## CeTiGe (space group P4/nmm)
PBEsol results
calculated band gap: 0.00 eV
observed: band gap = 0 eV (tetragonal, a metal, no gap)

## orthorhombic Mo-Rh compound MoRh2 (space group #62), (001) slab, 12.3 Å thin film
HISS results
calculated band gap: 0.00 eV
observed: bulk MoRh2 (ε, hexagonal, P63/mmc): band gap = 0 eV (a metal, no gap)

## orthorhombic cesium sodium silver oxide CsNa2AgO2 (space group #69)
HSE06 results
calculated band gap: 3.19 eV

## hexagonal yttrium selenide fluoride (YSeF) (space group #194)
HISS results
calculated band gap: 3.12 eV

## rhombohedral zirconium niobium carbide ZrNb3C3 (space group #160), (11-20) slab, 6.3 Å thin film
HISS results
calculated band gap: 0.00 eV

## rhombohedral SnCd4S4Se (space group #160)
TASK results
calculated band gap: 0.18 eV

## tetragonal silver tetraiodomercurate(II) (Ag2HgI4) (space group #121), (101) slab, 22.6 Å thin film
HSE12s results
calculated band gap: 2.57 eV
observed: Ag2HgI4 (I-4): band gap = 2.45 eV (nanostructure, diffuse reflectance)

## orthorhombic Ta-Au compound TaAu5 (space group #38), (010) slab, 7.0 Å thin film
LDA results
calculated band gap: 0.00 eV

## rhombohedral tantalum niobium tungsten carbide TaNb2WC4 (space group #160)
HSE06 results
calculated band gap: 0.00 eV

## triclinic CdZn3Hg2S2Se4 (space group #1)
LDA results
calculated band gap: 0.16 eV

## hexagonal osmium boride Os2B3 (space group #194), (10-10) slab, 7.6 Å thin film
HSE06 results
calculated band gap: 0.00 eV

## hexagonal vanadium gallium carbide V2GaC (space group #194), (10-10) slab, 5.0 Å thin film
HSE06 results
calculated band gap: 0.00 eV